First-principles data

Task: estimate the HSE06 result for Pt2PdGe (Fmmm).
Answer: theoretical VBM–CBM gap 0.00 eV

Q: What does r2SCAN give for ordered CsCuTe0.75Se0.25 (Cm) (uniaxial [100] strain of -1.5%)?
A: The theoretical VBM–CBM gap is 1.78 eV.

Q: What does PBEsol+U give for NaZnCdGaO4 (I-4)?
A: The theoretical VBM–CBM gap is 1.34 eV.

Task: estimate the HSE03 result for Cd3Pt6CoNi2 (C2/m).
Answer: theoretical VBM–CBM gap 0.00 eV

Q: What does PBE0 give for KPS (P2_1/m)?
A: The theoretical VBM–CBM gap is 1.86 eV.

Task: estimate the TPSS result for VCr2SiC4 (P3m1).
Answer: theoretical VBM–CBM gap 0.00 eV

Q: What does evGW0@r2SCAN give for Rb2HgSe (Fm-3m) (at the lattice parameters of Cs2HgSe)?
A: The theoretical VBM–CBM gap is 2.96 eV.

Q: What does HSE06 give for CaPbSn2Te4 (P2/m)?
A: The theoretical VBM–CBM gap is 0.88 eV.

Task: estimate the HSE06 result for Mg2CoO3 (P-3m1).
Answer: theoretical VBM–CBM gap 3.91 eV

Task: estimate the PBEsol result for Ta2NbC2Si (I4mm) (at the lattice parameters of Ta2VC2Si).
Answer: theoretical VBM–CBM gap 0.00 eV

Q: What does HSE06+D3(BJ) give for ordered Zr0.5Ti0.5SeTe (P3m1) ([11-20] axis strained by +1%, remaining dimensions unchanged)?
A: The theoretical VBM–CBM gap is 0.00 eV.

Q: What does PBEsol give for V3Pd2 (I4/mmm) (at the lattice parameters of V3Au2)?
A: The theoretical VBM–CBM gap is 0.00 eV.

Q: What does HSE06+D3 give for OsO4 (I-42m) (at 4 GPa)?
A: The theoretical VBM–CBM gap is 4.25 eV.

Task: estimate the HSE06 result for SrGeP2 (I-42d).
Answer: theoretical VBM–CBM gap 1.35 eV

Q: What does PBEsol give for MgHgZnTe3 (Cm)?
A: The theoretical VBM–CBM gap is 0.78 eV.

Task: estimate the r2SCAN result for Zr2W2C3 (R-3m).
Answer: theoretical VBM–CBM gap 0.00 eV

Experimentally, LiGaS2 (orthorhombic Pna21) has a band gap of 4.15 eV (single crystal, optical absorption).
Task: estimate the GW (G0W0@HSE06) result for LiGaS2 (I-42d).
Answer: theoretical VBM–CBM gap 5.09 eV

When CaO (Fm-3m) is measured, the band gap is 7.03 eV.
Task: estimate the r2SCAN result for CaO (Cmcm).
Answer: theoretical VBM–CBM gap 3.96 eV

Task: estimate the HSE06 result for MgCd2O3 (Cc).
Answer: theoretical VBM–CBM gap 2.01 eV

Q: What does LDA give for MgZnCd2Te4 (Cm)?
A: The theoretical VBM–CBM gap is 1.20 eV.

Q: What does HSE06 give for AgNO3 (R3c)?
A: The theoretical VBM–CBM gap is 3.21 eV.

Task: estimate the r2SCAN-L result for TaAuAg (P4/nmm).
Answer: theoretical VBM–CBM gap 0.00 eV

Q: What does HSE03+SOC give for ordered Zr2PSe0.5S1.5 (Pm)?
A: The theoretical VBM–CBM gap is 0.00 eV.

Q: What does HLE17 give for HfSi2GeO8 (Cmm2)?
A: The theoretical VBM–CBM gap is 3.16 eV.

Q: What does GW (G0W0@PBE) give for Ba2HgO2Cl2 (C2/m)?
A: The theoretical VBM–CBM gap is 5.30 eV.

Task: estimate the DD-PBE0 result for ordered Mg0.5Zn0.5KF3 (Fm-3m).
Answer: theoretical VBM–CBM gap 11.76 eV

Task: estimate the HSE06 result for Co2PtNi (I4/mmm) (-1% (100) biaxial strain).
Answer: theoretical VBM–CBM gap 0.00 eV

Task: estimate the HSE06 result for ordered Mg0.2Zn0.8Se0.4Te0.6 (R3m).
Answer: theoretical VBM–CBM gap 1.68 eV

Task: estimate the HSE06 result for MgCd3Se4 (P3m1).
Answer: theoretical VBM–CBM gap 1.88 eV

Q: What does PBEsol give for CaAgP (F-43m)?
A: The theoretical VBM–CBM gap is 0.29 eV.

Q: What does HSE06 give for RbSrCaO6I (R3) (at 2.5 GPa)?
A: The theoretical VBM–CBM gap is 4.84 eV.

Q: What does GLLB-SC give for AlB3N4 (P-43m) (-1.5% uniaxial strain along [110], other dimensions held)?
A: The theoretical VBM–CBM gap is 5.74 eV.